Computed values

[r2SCAN] AuUP2 [#139] (remark: doubtful: it includes the strain energy of another functional's geometry): formation energy per atom = -0.52 eV/atom
[HSE06] hexagonal dilithium peroxide, uniaxial ε_[1-100] = +1.5%, ε⊥ = 0: calculated minimum direct energy gap = 4.633 eV, median of the optical transition energies = 12.75 eV, strain energy per atom = 0.739 meV per atom, longitudinal stress in uniaxial tension (+) or compression (−) = 2.537 GPa; vs experimental value: unstrained LiO (P63/mmc): optical gap = 3.0 eV (powder, 295 K, UV/Vis diffuse reflectance)
[SevenNet-0+D3(BJ) (machine-learned potential)] C6H14Cl4CoP2 [#14]: atomic volume = 11.2 Å³ per atom
[HSE06+D3(BJ)] C6H10S6 [#5], at p = 6 GPa: calculated bandgap = 2.28 eV
[PET-OMat-S (machine-learned potential)] LaZn2In [Fm-3m]: bulk modulus B0 = 56 GPa
[rMS-RPBEl] Pd6FeHf [#123], (001)-plane biaxial strain: -2.4%: density of states N(E) averaged over approximately EF ± 0.2 eV = 0.440 states/eV per atom, spin polarization P close to the Fermi level = -11.93 %, largest local spin magnetic moment μ_spin = 3.465 Bohr magnetons
[r2SCAN] Mn2LaSiN [#63], -0.75% [100] uniaxial strain (remark: doubtful: the gap is so narrow that the bands may be crossed or inverted): calculated bandgap = 0.08 eV
[r2SCAN] Pb4CaBa [#62], (010)-plane biaxial strain: +3%: density of states N(E) averaged over approximately EF ± 0.4 eV = 0.485 states/eV per atom, mean in-plane stress σ∥ (positive = tensile) = 1.505 GPa
[MACE-MPA-0 (machine-learned potential)] Y3Ni4Zn2 [C2/m]: formation energy per atom = -0.34 eV/atom
[MACE-MPA-0 (machine-learned potential)] MoMnBa2O6 [#123]: atomic volume = 14.3 Å³ per atom; vs experimental value: MoMnBa2O6 (Fm-3m): volume = 13.69 Å³/atom (diffraction)
[HSE12s] CoCd6 [#148]: calculated bandgap = 0.00 eV
[PET-OMat-S (machine-learned potential)] Co2CrGe [#225], (110)-plane biaxial strain: -1.5%: strain energy per atom = 6.297 meV per atom, mean in-plane stress σ∥ (positive = tensile) = -5.825 GPa
[HSE06] PdCoIr2Si2 [#156], at the lattice parameters of Ir2CoNiSi2: density of states N(E) averaged over approximately EF ± 0.4 eV = 0.280 states/eV per atom, spin polarization P close to the Fermi level = -8.71 %, largest local spin magnetic moment μ_spin = 1.930 Bohr magnetons
[r2SCAN] CuNi6Os [#123] (remark: doubtful: a missing or small moment may come from starting with too little spin, or none): formation energy per atom = 0.11 eV/atom
[r2SCAN] Fe3Ag5CoNi [Pm]: net spin moment = 1.15 μ_B/atom
[r2SCAN+rVV10] Ba5Se2I6 [#12]: average Ba-site bond length (first coordination sphere) = 3.245 Å
[PBEsol] CoIrRu [#25]: atomic volume = 12.6 Å³ per atom
[r2SCAN+D3(BJ)] silicon(IV) selenide [#164], at the lattice parameters of SiS2: average nearest-neighbor distance = 2.380 Å, average Se-site bond length (3 nearest neighbors) = 2.380 Å
[PET-OMat-S (machine-learned potential)] ZnNi2Sc2 [#71]: atomic volume = 16.0 Å³ per atom
[HSE06] InAu2PdCo [#156], +2% [0001] uniaxial strain: calculated bandgap = 0.00 eV
[HSE06] AlZnY2 [#123]: calculated bandgap = 0.00 eV
[HSE06] Al6NiTi [#5] (remark: doubtful: it includes the strain energy of another functional's geometry): formation energy per atom = -0.32 eV/atom
[r2SCAN] TaCo2 [Fd-3m], -1.5% biaxial strain in the (001) plane: calculated bandgap = 0.00 eV
[SevenNet-l3i5 (machine-learned potential)] CoMnP [#189]: atomic volume = 11.3 Å³ per atom; vs experimental value: CoMnP (Pnma): volume = 11.64 Å³/atom (diffraction)